Within PET-OMAD-S (machine-learned potential), InGaAl2N4 [R-3m] is found to have a Tr(κ_L)/3 at 300 K of 9.776 W/m-K, a κ_lat ⊥ c at 300 K of 11.12 W/m-K, a lattice thermal conductivity parallel to c (300 K) of 7.092 W/m-K and a Tr(κ_L)/3 at 300 K with zero isotopic mass variance of 9.806 W/m-K.
Within r2SCAN+rVV10, trigonal ordered Mo0.5W0.5Te2 [P-3m1, trigonal] (2 + 2 superlattice) is found to have a Tr(κ_L)/3 at 300 K of 17.85 W/m-K, a κ_lat ⊥ c at 300 K of 26.21 W/m-K and a Tr(κ_L)/3 at 300 K with zero isotopic mass variance of 18.75 W/m-K.
monoclinic ordered Hf0.5Zr0.5O2 [P2_1/c, monoclinic] was studied in PET-MAD-S 1.6 (machine-learned potential), where its Tr(κ_L)/3 at 300 K equals 14.13 W/m-K and its Tr(κ_L)/3 at 300 K with zero isotopic mass variance equals 14.24 W/m-K.
Within PET-OMat-S (machine-learned potential), B4AsP3 [P-43m] is found to have a Tr(κ_L)/3 at 300 K of 284.4 W/m-K and a Tr(κ_L)/3 at 300 K with zero isotopic mass variance of 299.6 W/m-K.
tetragonal ZnSnP2 [P-4m2, tetragonal] (at 4 GPa) was studied in PET-OMat-S (machine-learned potential), where its Tr(κ_L)/3 at 300 K equals 53.89 W/m-K, its κ_lat ⊥ c at 300 K equals 55.93 W/m-K, its lattice thermal conductivity parallel to c (300 K) equals 49.81 W/m-K and its Tr(κ_L)/3 at 300 K with zero isotopic mass variance equals 64.98 W/m-K. In experiments on ZnSnP2 (I-42d) at ambient pressure, the thermal conductivity is 4.2 W/(m K) (polycrystal, 300 K, flash thermal diffusivity).
Within GGA-PBEsol, tetragonal BeZn4Se5 [I-4, tetragonal] (remark: doubtful) is found to have a Tr(κ_L)/3 at 300 K of 13.49 W/m-K, a lattice thermal conductivity parallel to c (300 K) of 13.49 W/m-K and a Tr(κ_L)/3 at 300 K with zero isotopic mass variance of 14.12 W/m-K.
Within PET-OMAD-S (machine-learned potential), Ge [C2/m] is found to have a Tr(κ_L)/3 at 300 K of 14.21 W/m-K and a Tr(κ_L)/3 at 300 K with zero isotopic mass variance of 15.01 W/m-K. Experiment gives Ge (phase not stated) a thermal conductivity of 60 W/(m K) (300 K, n-type, resistivity 1.89e-6 ohm m).
trigonal YAgTe2 [P3m1, trigonal] was studied in r²SCAN (remark: doubtful), where its Tr(κ_L)/3 at 300 K equals 1.060 W/m-K, its κ_lat ⊥ c at 300 K equals 1.227 W/m-K and its Tr(κ_L)/3 at 300 K with zero isotopic mass variance equals 1.061 W/m-K.